## ordered CuMnP0.25As0.75 (Amm2, #38), -2% biaxial strain in the (001) plane
PBEsol results
remark: not the ground state
unit-cell edge length c: 12.84 Å
calculated density: 7.974 g cm⁻³
average nearest-neighbor distance: 2.354 Å

## hP12-WB2 (P63/mmc), -0.5% biaxial strain in the (10-10) plane
PBE results
unit-cell edge length c: 13.99 Å
calculated density: 12.38 g cm⁻³
average nearest-neighbor distance: 1.936 Å
shortest B–X distance (X in the first shell): 1.738 Å
distance from boron to the furthest atom in its first coordination sphere: 1.859 Å
strain perpendicular to the (10-10) plane: 0.272 %
experiment: unstrained WB2 (P63/mmc): c = 13.867 Å (powder, 300 K, X-ray diffraction); unstrained WB2 (hexagonal): density 12.75 g/cm³

## ReMoO6 (P4/mmm), -2% uniaxial strain along [100]
PBEsol results
unit-cell edge length c: 7.553 Å
calculated density: 5.977 g cm⁻³
average nearest-neighbor distance: 1.856 Å
shortest Mo–X distance (X in the first shell): 1.845 Å
distance from molybdenum to the furthest atom in its first coordination sphere: 1.926 Å
average lateral strain: 0.156 %

## magnesium cadmium zinc sulfide (MgCdZn4S6) (R3m, #160), -1% biaxial strain in the (11-20) plane
LDA results
unit-cell edge length c: 56.27 Å
calculated density: 4.123 g cm⁻³
average nearest-neighbor distance: 2.310 Å
shortest S–X distance (X in the first shell): 2.279 Å
distance from sulfur to the furthest atom in its first coordination sphere: 2.471 Å
strain perpendicular to the (11-20) plane: 0.995 %